formula, symmetry, method, result, experiment
double perovskite Ba2ScTaO6, Fm-3m, HSE06 hybrid DFT, heat of formation -3.32 eV/atom, -
rhombohedral beryllium titanium nitride (Be3Ti7N9), R3m, r2SCAN meta-GGA, mean atomic volume 8.8 Å³/atom, -
ScAlO3 perovskite, Pnma, DFT (PBE), mean atomic volume 9.5 Å³/atom, "volume 9.30 Å³/atom (293 K, diffraction)"
cubic lithium titanium oxide (Li4TiO4), P-43m, r²SCANh, mean atomic volume 9.4 Å³/atom, -
orthorhombic barium bismuth indium sulfide (Ba2BiInS5), Cmc21, r²SCAN+rVV10, net spin moment 0.00 μB/atom, -
LaCuO(BO3), P-6, r2SCAN meta-GGA, net spin moment 0.00 μB/atom, -
cubic vanadium rhenium antimonide (V6ReSb), Pm-3, r2SCAN meta-GGA, heat of formation -0.21 eV/atom, -
tetragonal thallium aluminum selenide (TlAlSe2), I4/mcm, r²SCAN+rVV10, ΔE for Se(s) release 1.76 eV/atom; relative mass loss Δm/m_0 for the first Se removal step 40.6 %, -
tetragonal cobalt vanadium oxide (CoV2O6), I4/mmm, r²SCAN+U, ρ_calc 1.75 g/cm³; energy above the convex hull of competing phases 39 meV per atom, -
HgCdTe2, P212121, r²SCAN+rVV10, heat of formation -0.30 eV/atom, -
tetragonal barium zirconium molybdenum oxide (Ba2ZrMoO6), P42/mmc, r²SCAN+U, maximum on-site magnetic moment 1.14 μB; saturation magnetic polarisation J_s 0.00 T; ferromagnetic stabilization energy relative to the lowest competing magnetic order -19 meV per magnetic atom, -
LiMnGa4, P42/mmc, r2SCAN meta-GGA, heat of formation -0.17 eV/atom, -
monoclinic cesium silver fluoride (Cs2AgF5), C2/m, r2SCAN meta-GGA, energy above the convex hull of competing phases 62 meV per atom, -
rhombohedral PbBiTe2Br, R3m, r²SCAN+rVV10, ρ_calc 7.12 g/cm³; energy above the convex hull of competing phases 23 meV per atom; cohesive energy (E_coh) 2.96 eV/atom, -
monoclinic lithium iron fluoride (LiFe2F6), P21, r²SCAN+U, ρ_calc 3.79 g/cm³; energy above the convex hull of competing phases 12 meV per atom, -
orthorhombic potassium nickel oxide (KNiO2), Ima2, r²SCAN+U, largest altermagnetic splitting between spin-up and spin-down bands 0.38 eV; average altermagnetic spin splitting 0.048 eV; energy by which the lowest altermagnetic ordering is favored over its best non-AM competitor 62.6 meV per magnetic atom, -